At the r²SCAN+rVV10 level, ThH2P2O6 (P-3m1) shows an electron density of states mass of 6.0 m_e, an effective density of conduction states at 300 K of 3.7e+20 per cm³, a distance to the next conduction band of 0.09 eV, a hole mass of 2.9 m_e, a hole density of states mass of 2.9 m_e and an effective density of valence states at 300 K of 1.3e+20 per cm³.

According to r²SCAN+rVV10, VRb2As2 (Ibam) has a volume of 32.0 Å³ per atom.

According to r²SCAN, PbCuScSeS2 (Cmcm) has an energy above hull of 64 meV/atom, a cohesive energy of 4.35 eV/atom, a density of 6.00 g/cm³ and a formation energy with spin-orbit coupling of -1.113 eV/atom.

According to r²SCAN, PtRh5Hf4 (C2/m) has an interband ε2 (0.5 eV) of 58, an interband ε2 (0.75 eV) of 42, an interband ε2 (1 eV) of 36, an interband ε2 (1.25 eV) of 33, an interband ε2 (1.5 eV) of 27 and an interband ε2 (2 eV) of 22.

According to r²SCAN, 121Sb Mössbauer spectroscopy of SnVSb (Fmmm) has an isomer shift against InSb (Sb) of -0.55 mm/s, a quadrupole coupling (Sb) of -5.91 mm/s, a field gradient Vzz (Sb) of 13.5 ×10²¹ V/m² and a field gradient's asymmetry (Sb) of 0.96.

At the r²SCAN+rVV10 level, Cs2NaAcI6 (Fm-3m) shows a band centre from the valence band top (filled shells, I 5p) of -1.00 eV.

At the r²SCAN+rVV10 level, ZrSc3Ag3Te8 (R-3m) shows a states at Fermi level with spin-orbit coupling of 0.02 per eV per atom.

According to r²SCAN, RuCa3 (Pnma) has a field gradient Vzz (Ru) of -1.45 ×10²¹ V/m², a field gradient's asymmetry (Ru) of 0.49, a quadrupole coupling size (Ru) of 16.1 MHz and a highest NQR line (Ru) of 4.63 MHz.

According to r²SCAN+U, MnY2Ge4O12 (Cmme) has a magnetic moment of 0.00 μB per atom.

According to r²SCAN, Ir2Ni5Co (Pbam) has a resistivity times mean free path along worst axis of 8.16 ×10⁻¹⁶ Ω m² and a spin polarisation of current of 51 %.

At the r²SCAN level, ZnCo2Ta2 (P4/mbm) shows an interband ε2 (3 eV) of 23 and an interband ε2 (5 eV) of 12.

According to r²SCAN+rVV10, Ca5Ge2Te2 (Cmce) has an electron mass (along c) of 0.64 m_e, an electron mass (along b) of 0.74 m_e and an electron mass (along a) of 6.0 m_e.

According to r²SCAN+rVV10, GaHgCs2I3 (Immm) has a sunlight absorbed by an opaque piece of 75 %, a daylight through a 10 nm film of 87 %, a width of hyperbolic range of 0.19 eV and a mean interband ε2 from 800 to 2500 nm of 4.1.

At the r²SCAN+U level, Bi2MnRuO8 (Cmmm) shows a quadrupole coupling size (Mn) of 5.19 MHz, a highest NQR line (Mn) of 1.45 MHz, a field gradient Vzz (Ru) of -4.86 ×10²¹ V/m², a field gradient's asymmetry (Ru) of 0.53, a quadrupole coupling size (Ru) of 54.0 MHz and a highest NQR line (Ru) of 15.4 MHz.

At the r²SCAN level, Mg2Yb (P6_3/mmc) shows a formation energy of -0.13 eV per atom. In the lab, Mg2Yb (P63/mmc) shows a formation enthalpy of -40.49 kJ/mol (high-temperature drop calorimetry).

According to r²SCAN+U+rVV10, VN3H9F3 (P2_1/c) has an energy above hull of 0.0 meV/atom and a density of 2.01 g/cm³.